Formula & Symmetry & System & Method & Remark & Result & observed \\
\hline
SnSiO4 & P-421m & -0.75% biaxial strain in the (001) plane & GGA-PBE & - & strain normal to the (001) plane 0.437 % & - \\
Mo$_{2}$Ta$_{2}$S$_{5}$Se$_{3}$ & No. 6 & - & LDA & doubtful & density of states within about 0.4 eV of the Fermi level 0.464 states/eV per atom & - \\
BiHfSrKO$_{6}$ & No. 216 & - & BLYP & doubtful & hole mass (harmonic mean over directions) 1.438 m_e & - \\
HfFe$_{2}$SrO$_{6}$ & No. 155 & - & PET-OMat-S (machine-learned potential) & without LO-TO splitting & highest zone-center phonon frequency 700 cm⁻¹ & - \\
LaMg$_{4}$RbAs$_{4}$ & No. 10 & - & GGA-PBEsol & - & hole mass (harmonic mean over directions) 0.279 m_e & - \\
AuPt & No. 187 & - & WC & - & density of states within about 0.2 eV of the Fermi level 0.518 states/eV per atom; mean Fermi velocity 7.181 10⁵ m/s & - \\
SnGe$_{2}$SiO$_{8}$ & No. 47 & -1% uniaxial deformation along [010] & GGA-PBE & - & mean electron effective mass 0.23 electron masses & - \\
ordered AlAs$_{0.75}$Sb$_{0.25}$ & No. 8 & - & LDA & without LO-TO splitting & highest zone-center phonon frequency 368 cm⁻¹ & - \\
Co$_{4}$Ru & No. 139 & at 3 gigapascals & GGA-PBE & - & net magnetic moment 1.2 μB per atom & - \\
Sc$_{3}$C$_{2}$Cl & No. 164 & - & GGA-PBEsol & - & mean electron effective mass 0.31 electron masses & - \\
Ga$_{2}$BaAs$_{2}$ & No. 14 & at 3 gigapascals & HSE03 & - & calculated smallest direct gap 1.726 eV & - \\
alpha-silicon nitride & No. 159 & ε$_{biax}$ = +2.4% in the (0001) plane & PBE0@PBE & - & calculated smallest direct gap 6.431 eV & unstrained Si3N4 (P31c): optical gap 5.6 eV (powder, diffuse reflectance edge) \\
ordered In$_{0.5}$Ga$_{0.5}$Sb & No. 156 & ε$_{biax}$ = -3% in the (10$\bar{1}$0) plane & HSE & doubtful: the step to a band edge, which was taken from another method's bands, may not hold here & calculated band gap 0.0 eV & unstrained In0.5Ga0.5Sb (alloy, F-43m): band gap 0.43 eV \\
MoTe$_{2}$ (molybdenum ditelluride) & - & sheet, -0.5% in-plane biaxial strain & LDA & without LO-TO splitting & highest zone-center phonon frequency 296 cm⁻¹ & - \\
AlY$_{3}$N$_{4}$ & No. 166 & cell parameters taken from Y$_{3}$ScN$_{4}$ & LAK & - & calculated band gap 1.1 eV & - \\
InLiPI & No. 160 & cell parameters taken from LiInPBr & PBE+D3(BJ) & - & hole mass (harmonic mean over directions) 0.502 m_e & - \\
MoW$_{5}$ & No. 65 & - & GGA-PBE & doubtful: the k-mesh, or the interpolation on it, may be too coarse & density of states within about 0.2 eV of the Fermi level 0.496 states/eV per atom & - \\
Cr$_{2}$Se$_{3}$ (chromium(III) selenide) & No. 148 & uniaxial strain ∥ [0001]: +2.25%, transverse dimensions constant & LDA & - & density of states within about 0.2 eV of the Fermi level 0.190 states/eV per atom; largest spin moment on one atom 2.984 μB & unstrained Cr2Se3 (R-3): ordered moment 2.6 μB (for Cr, 6.5 K, quoted from the magnetic structure study of Adachi et al.) \\
Al4PAs2Sb & Pmm2 & +3% biaxial strain in the (001) plane & PET-OMat-S (machine-learned potential) & - & energy relative to the unstrained cell 13.39 meV/atom; mean in-plane stress, positive in tension 2.834 GPa & - \\
GaAuBa$_{2}$Cl$_{8}$ & No. 99 & - & GGA-PBE & doubtful & density of states within about 0.4 eV of the Fermi level 0.127 states/eV per atom & - \\
ordered Zr$_{0.25}$Ti$_{0.75}$O$_{2}$ & No. 8 & ε$_{biax}$ = +1.6% in the (100) plane & GFN1-xTB (tight binding) & doubtful & mean electron effective mass 3.45 electron masses & - \\
NbTaLi$_{2}$Se$_{6}$ & No. 146 & - & MACE-MPA-0 (machine-learned potential) & - & elastic constant C11 53.61 GPa; elastic constant C12 26.93 GPa; elastic constant C13 24.32 GPa; elastic constant C33 65.20 GPa; elastic constant C44 1.37 GPa & - \\
B2 rhodium aluminide & No. 221 & at 3 gigapascals & r²SCAN & - & volume 13 Å³ per atom & - \\
ordered Si$_{0.5}$Sn$_{0.5}$ & No. 194 & - & revPBE & - & density of states within about 0.2 eV of the Fermi level 0.502 states/eV per atom & - \\